Q: What does GGA-PBE give for a S dopant on a Cl site (next to 4 Bi, 4 Cl, 4 F and 1 Na) in tetragonal BiNaF2Cl2 (P4mm) (1 in 8)?
A: The unit-cell parameter a is 3.999 Å, the unit-cell parameter c is 6.892 Å, the average of the 13 shortest interatomic distances from the doping site is 3.118 Å and the change in cell volume per atom is 0.206 %.

Task: estimate the r²SCAN result for neutral antisite Si on the Ni sublattice in orthorhombic nickel monosilicide (Pmmn) (32-atom cell).
Answer: avg. 1NN radial relaxation around the defect (+ outward, − inward) 0.016 Å and maximum host-atom displacement Δr_max 0.146 Å

Task: estimate the PBE0@PBE result for an isolated sheet of trigonal Sn2SeS3 (P-3m1) (3 layers).
Answer: theoretical minimum vertical band gap 2.649 eV

Task: estimate the GGA-PBEsol result for neutral antisite Al on the Cu sublattice in orthorhombic Al4CuAu (Cccm) (36-atom cell, from the pure elements).
Answer: E_form 0.55 eV

Task: estimate the PBE+D3(BJ) result for an isolated sheet of β-lead monoxide (Pbcm) (1 layer).
Answer: E_vac − E_CBM 2.08 eV

Task: estimate the GGA-PBE result for the (11-20) surface of La2SbBi (R-3m) (4.6 Å film) (remark: doubtful: it includes the strain energy of another functional's geometry).
Answer: surface energy per unit area 0.76 J/m^2

Q: What does LDA give for trigonal Si2SnGe (P31m)?
A: The theoretical band gap is 0.30 eV.

Task: estimate the GGA-PBE result for the (110) surface of Sc3In2N5 (I4/mmm) (9.1 Å film) (remark: doubtful: it includes the strain energy of another functional's geometry).
Answer: surface energy per unit area 0.83 J/m^2

Q: What does PBE+D3(BJ) give for monoclinic GaInB6N4P4 (Cm) (remark: doubtful: it includes the strain energy of another functional's geometry)?
A: The enthalpy of formation is -0.11 eV per atom.

Q: What does r²SCAN give for orthorhombic NiCoGeSi (Pmm2)?
A: The enthalpy of formation is -0.17 eV per atom.

Task: estimate the PBE+D3(BJ) result for Janus SnSSe.
Answer: unit-cell parameter a 3.753 Å, unit-cell parameter c 5.912 Å, mass per unit volume 5.289 g cm⁻³, mean nearest-neighbor separation 2.643 Å and average interlayer spacing 5.912 Å

When NaFeAs (P4/nmm) is measured, a = 3.945, c = 6.997 Å (tetragonal, above structural transition at 52 K).
Task: estimate the GGA-PBEsol result for tetragonal sodium iron arsenide (P4/nmm).
Answer: unit-cell parameter a 3.867 Å and unit-cell parameter c 6.846 Å

Experimentally, Al2SiO5 (Pnnm) has a formation enthalpy of -2592 kJ/mol (298 K, NIST-JANAF thermochemical tables).
Q: What does SevenNet-0 (machine-learned potential) give for andalusite (Al2SiO5)?
A: The enthalpy of formation is -2.97 eV per atom.

Q: What does GGA-PBE give for an In dopant on a Ge site in a sheet of SnGeSe4 (25% In)?
A: The theoretical maximum gap around the Fermi energy is 0.406 eV and the theoretical ε(lowest unoccupied) − ε(highest occupied) is 0.000 eV.

In the lab, InN (P63mc) shows an electron affinity of 5.8 eV (approximate value).
Q: What does GGA-PBE give for the (110) cubic indium(III) nitride surface (5.3 Å film)?
A: The E_vac − E_CBM is 4.51 eV.

Q: What does GGA-PBE give for the (100) orthorhombic SnAg3 surface (9.6 Å film)?
A: The work function φ is 4.46 eV.